- Sb$_2$TeS$_2$, two-dimensional crystal: HSE06+D3(BJ) ionization potential (IP) 5.4 eV
- (100)-oriented Pb$_2$Si$_3$C$_5$ surface (space group No. 5), 3.7-Å-thick slab: GGA-PBE computed band-gap energy 0.4 eV
- Al3GaO6 (space group R-3): GGA-PBE (remark: doubtful: it includes the strain energy of another functional's geometry) E$_f$ -2.7 eV atom⁻¹
- InAg (space group No. 187), Cu on the Ag site (CuAg), 1 out of 18: GGA-PBE a-axis length 3.304 Å, lattice parameter c 4.554 Å, doped-site bond distance d$_{avg}$, averaged over the 12 nearest neighbours 3.130 Å, ΔV/V (per-atom volumes) 0.984 %
- (010)-oriented SnHfO$_4$ surface (space group No. 65), 13.8-Å-thick slab: GGA-PBE electron affinity (EA) 5.6 eV
- hcp Ag (space group P63/mmc): EAM (force field) average volume per atom 17 A^3/atom; vs experiment: volume 17.81 Å³/atom (diffraction)
- (0001)-oriented Pb$_3$Ba surface (space group No. 166), 5.7-Å-thick slab: r²SCAN (remark: doubtful: it includes the strain energy of another functional's geometry) surface energy σ 0.3 J/m2
- WMoS4 (space group Cm), sheet, 1 layer: HSE06@PBE computed min. direct gap 2.286 eV; vs experiment: bulk WMoS4 (alloy, P63/mmc): smallest direct gap 1.92 eV (80 K, reflectance)
- Zn4Se3Te (space group P3m1): HSEsol computed max. energy gap near E$_F$ 1.403 eV, computed energy gap between occupied and unoccupied states 1.403 eV
- ZnSiN$_2$ (zinc silicon nitride) (space group No. 166), neutral N vacancy (VN), 28-atom host supercell, chemical potentials taken from the elemental phases: PET-OMat-S (machine-learned potential) energy of formation 2.7 eV
- Na2LaLuS4 (space group C2/m): PET-OMat-S+D3(BJ) (machine-learned potential) average volume per atom 23 A^3/atom
- InGaSSe (space group R3m): r2SCAN+D4 (remark: doubtful: it includes the strain energy of another functional's geometry) E$_f$ -0.7 eV atom⁻¹
- ZnMg$_2$CdS$_3$Se (space group No. 8): WC average volume per atom 23 A^3/atom
- Hf$_2$SrBaO$_6$ (space group No. 44), F on the O site (FO) (site 2 of 3), 16.7% F doping: optB88-vdW computed max. energy gap near E$_F$ 3.958 eV, computed energy gap between occupied and unoccupied states 0.000 eV
- GeTe (germanium monotelluride) (space group No. 8), neutral Ge-on-Te antisite (GeTe), -1.6% biaxial strain in the (10$\bar{1}$0) plane, 32-atom supercell: GGA-PBEsol average displacement of first-nearest-neighbor atoms away from the defect site -0.208 Å, maximum atomic displacement in the host lattice 0.314 Å
- SnZrPbBaO$_6$ (space group No. 25): r²SCAN hole effective mass m$_h$* harmonically averaged over directions 0.706 m_0
- (010)-oriented M'-yttrium tantalate surface, 10.8-Å-thick slab: MACE-MPA-0+D3(BJ) (machine-learned potential) surface energy σ 0.9 J/m2
- MoWO$_6$ (space group No. 26), two-dimensional crystal, N = 2 layers: optB86b-vdW (remark: doubtful) electron affinity (EA) 7.1 eV
- (110)-oriented Sn$_4$Pt surface (space group No. 68), 11.2-Å-thick slab: r2SCAN+rVV10 work function φ 4.3 eV; vs experiment: Sn4Pt (orthorhombic Sn4Pt, Ccce): work function 4.7 eV (film, (010) face, photoemission secondary electron cut-off)
- Na$_2$Cs$_2$SiO$_4$ (space group No. 2): GGA-PBE average volume per atom 19 A^3/atom
- Cd3SeS2 (space group Imm2), (100) surface, 6.3 Å film: PET-OMat-S (machine-learned potential) surface energy σ 0.3 J/m2
- PdCo$_3$ (space group No. 47): MACE-MPA-0 (machine-learned potential) shear modulus (VRH average) 91.14 GPa, isotropic Young's modulus in the Voigt–Reuss–Hill (VRH) scheme 233.7 GPa
- In$_7$Pt$_3$ (space group No. 229), Cd on the In site (CdIn) (4-fold site), 1 out of 28: GGA-PBEsol DOS near E$_F$ (about ±0.4 eV) 0.258 states/eV per atom
- Ge$_2$Si (space group No. 74), Al on the Ge site (AlGe) (next to 4 Ge), 1 out of 20: MACE-MPA-0 (machine-learned potential) substitutional energy 0.2 eV
- (11$\bar{2}$0)-oriented PbCdSc$_4$ surface (space group No. 187), 10.0-Å-thick slab: GGA-PBE work function φ 3.1 eV
- Mn$_3$Na$_2$O$_7$ (space group No. 2), N on the O site (NO) (site 5 of 7), 1 out of 14: GGA-PBEsol substitutional energy 3.6 eV
- GaSb (gallium antimonide) (space group No. 205), (001)-oriented surface, 11.3-Å-thick slab: vdW-DF-cx work function φ 4.4 eV; vs experiment: GaSb (cubic, F-43m): work function 4.76 eV (300 K)
- Sn$_3$SiO$_8$ (space group No. 47): HSE06@PBE computed band-gap energy 2.6 eV
- InGaTe2, Hg substituting for Ga in a sheet, 1 in 9: HSE electron affinity (EA) 5.2 eV
- (11$\bar{2}$0)-oriented Hf$_4$C$_3$N surface (space group No. 166), 8.2-Å-thick slab: GGA-PBE work function φ 3.5 eV
- Mo3Se5Te (space group Cm), sheet, 2 layers: HSE06@PBE (remark: doubtful) ionization potential (IP) 4.9 eV
- MgZnO2 (space group C2/m), Au substituting for Zn (site 2 of 2), 1 in 6: r²SCAN a-axis length 15.69 Å, b lattice parameter 3.053 Å, lattice parameter c 5.224 Å, doped-site bond distance d$_{avg}$, averaged over the 6 nearest neighbours 2.293 Å, ΔV/V (per-atom volumes) 4.151 %